Computed values

Crystal & Symmetry & Functional & Volume [Å³/atom] & measured \\
\hline
HfNiH3 & Cmcm & r²SCAN & 7.6 & - \\
Bi$_{2}$GeWO$_{8}$ & I$\bar{4}$, tetragonal & r²SCAN & 12.9 & - \\
indium oxide iodide & Cmcm, orthorhombic & vdW-DF3-opt2 & 25.7 & - \\
SnSrSe$_{2}$ & Pmn2$_{1}$, orthorhombic & r2SCAN+rVV10 & 29.2 & - \\
InNaSi$_{2}$O$_{6}$ & C2/c, monoclinic & r2SCAN+rVV10 & 11.5 & volume = 11.59 Å³/atom (diffraction) \\
LuNiCd7 & Cmcm & r²SCAN & 20.3 & - \\
KInSe$_{2}$O$_{6}$ & P$\bar{3}$, trigonal & r²SCAN & 17.4 & KInSe2O6 (Pnma): volume = 15.22 Å³/atom (200 K, diffraction) \\
AuCaH & P6$_{3}$/mmc, hexagonal & r²SCAN & 18.8 & - \\
RhRe & P$\bar{6}$m2, hexagonal & r²SCAN & 14.1 & - \\
Mo$_{2}$WS$_{6}$ & Cm, monoclinic & r2SCAN+D4 & 18.2 & - \\
tetragonal barium dioxide & - & GGA-PBEsol & 16.0 & volume = 16.33 Å³/atom (diffraction) \\
VTiN$_{3}$ & Cc, monoclinic & r²SCAN & 14.9 & - \\
TbScNb2O8 & P2 & GGA-PBEsol & 11.6 & - \\
La$_{2}$BaSe$_{4}$ & I$\bar{4}$2d, tetragonal & r2SCAN+rVV10 & 28.3 & - \\
Li5AuN2 & P-3m1 & r²SCAN & 11.3 & - \\
LuGeF$_{7}$ & P2$_{1}$/c, monoclinic & PBE0 & 12.9 & - \\
Ba3GaS4Cl & I4/mcm & r2SCAN+rVV10 & 26.6 & Ba3GaS4Cl (Pnma): volume = 27.44 Å³/atom (153 K, diffraction) \\
AuAgI$_{2}$ & C2, monoclinic & r²SCAN & 34.1 & - \\
NiTi$_{4}$H$_{5}$ & Cmc2$_{1}$, orthorhombic & r²SCAN & 9.0 & - \\
RhCoY$_{2}$B$_{4}$ & Pmc2$_{1}$, orthorhombic & r²SCAN & 12.0 & - \\
AlScCO & P6$_{3}$mc, hexagonal & r²SCAN & 11.6 & AlScCO (R-3m): volume = 11.55 Å³/atom (293 K, diffraction) \\
ZnAuNa & P4/nmm, tetragonal & GGA-PBE & 22.1 & - \\
Co$_{2}$NbYGe$_{2}$Si$_{2}$ & Immm, orthorhombic & r²SCAN & 15.4 & - \\
Ba3Ca4Pt & R-3m & GGA-PBEsol & 42.9 & - \\
lithium aluminum iodide & Pc, monoclinic & r2SCAN+rVV10 & 38.2 & - \\
2Ha-tantalum(IV) selenide & - & r2SCAN+rVV10 & 22.3 & volume = 21.58 Å³/atom (diffraction) \\
NbCuN$_{2}$ & R$\bar{3}$m, rhombohedral & r²SCAN & 12.4 & - \\
IrRu & R$\bar{3}$m, rhombohedral & r²SCAN & 13.8 & - \\
BiMgCs & P4/nmm, tetragonal & r2SCAN+rVV10 & 37.5 & - \\
Ca$_{4}$NF$_{5}$ & Immm, orthorhombic & r2SCAN+rVV10 & 14.7 & - \\
ScCdKTe$_{3}$ & Cmcm, orthorhombic & r²SCAN & 33.0 & - \\
CdCaN & P4/nmm, tetragonal & r²SCAN & 17.6 & - \\